DFT results

* TiRuO₃ (R3c, No. 161): DFT-r2SCAN formation energy -2.27 eV/atom
* Hf₂S₂SeTe (P2₁/m, No. 11), cell parameters taken from Pt₂S₂SeTe: DFT-PBEsol density of states within about 0.4 eV of the Fermi level 0.393 states/eV per atom
* UCo₅Si₃ (P4/mmm, No. 123): DFT-HSE06 calculated band gap 0.00 eV
* Cd₃Mg₂Se₄Te (R3m, No. 160): DFT-r2SCAN hole mass (harmonic mean over directions) 0.359 m_e, shear modulus (Hill average) 15.62 GPa, Young's modulus (Hill average) 42.23 GPa, elastic constant C11 73.39 GPa, elastic constant C12 36.82 GPa
* V₄GaC₂As (P6̄m2, No. 187): DFT-HSE06 (remark: without LO-TO splitting) highest zone-center phonon 676 cm-1
* In₆WO₁₂ (R3̄, No. 148), +1.2% uniaxial strain parallel to [0001]: PET-OMAD-S (machine-learned potential) volume 12.4 Å³/atom [observed: unstrained In6WO12 (R-3): volume 12.19 Å³/atom (diffraction)]
* Ag₃CuSe₂ (R32, No. 155), (112̄0) biaxial strain, ε = -1%: PET-OMAD-S (machine-learned potential) volume 20.1 Å³/atom
* Cu3PSe4 (I-42m): vdW-DF elastic constant C44 25.84 GPa, Poisson's ratio (Hill average) 0.337, longitudinal speed of sound in a polycrystal 3.982 km/s, transverse speed of sound in a polycrystal 1.974 km/s, elastic Debye temperature 230.5 K
* In₂GaBP₄ (Amm2, No. 38): DFT-r2SCAN energy relative to the Pmm2 order -21.93 meV/atom
* C₁₆H₆N₄O₄ (P2₁, No. 4), at 3 GPa: PET-OMAD-S+D3(BJ) (machine-learned potential) lowest optical phonon at the zone centre (negative if imaginary) 38.80 cm⁻¹
* epsilon-NbN (P6₃/mmc, No. 194), at 3 GPa: TM calculated band gap 0.00 eV [observed: NbN (phase not stated) at ambient pressure: band gap 0 eV (a metal, no gap)]
* C₁₄H₄S₁₂ (P2₁, No. 4), -2.4% uniaxial strain parallel to [100]: HSE06+D3 longest distance from S to its first shell of neighbours 1.752 Å
* Zr₂WTi₂C₅ (R3̄m, No. 166): vdW-DF3-opt1 density of states within about 0.4 eV of the Fermi level 0.263 states/eV per atom
* Mg₂Sc₃MnS₈ (R3̄m, No. 166), at 3 GPa: DFT-r2SCAN density of states within about 0.4 eV of the Fermi level 0.138 states/eV per atom, spin polarisation near the Fermi level 99.91 %, largest spin moment on one atom 3.705 μB
* W₄SeTe₇ (Pm, No. 6), +0.8% uniaxial strain parallel to [100]: HSE06@PBE calculated band gap 1.17 eV
* Eu2GeN2O2 (P-3m1): DFT-PBEsol density 6.464 g/cm³, mean distance to the nearest neighbour 2.025 Å, lattice constant a 3.777 Å, lattice constant c 9.078 Å, mean distance from the Ge site to its 2 nearest neighbours 1.691 Å
* Ga₂AlSbSe₃ (Cm, No. 8): DFT-PBEsol volume 26.6 Å³/atom
* Ca₂Pt₂In (C2/c, No. 15), (100) biaxial strain, ε = +1%: r2SCAN+SOC density of states within about 0.2 eV of the Fermi level 0.340 states/eV per atom
* In₄AlN₃As₂ (Cm, No. 8): PET-OMAD-S (machine-learned potential) volume 18.4 Å³/atom
* Sr₂Al₂O₅ (Immm, No. 71): DFT-r2SCAN electron effective mass 0.50 m_e
* CrAu₃ (Pm3̄m, No. 221): TM magnetic moment 1.12 μB/atom
* CuCd₂AlTe₄ (I4̄2m, No. 121): DFT (LDA) calculated band gap 0.69 eV
* SrZrO3 (Pnma), -1.2% uniaxial strain along [100]: DFT-HSE06 calculated smallest direct gap 5.351 eV, energy relative to the unstrained cell 1.378 meV/atom, uniaxial stress, positive in tension -2.656 GPa
* Be₈ZrTa₃ (Fmmm, No. 69): DFT-r2SCAN elastic Debye temperature 591.9 K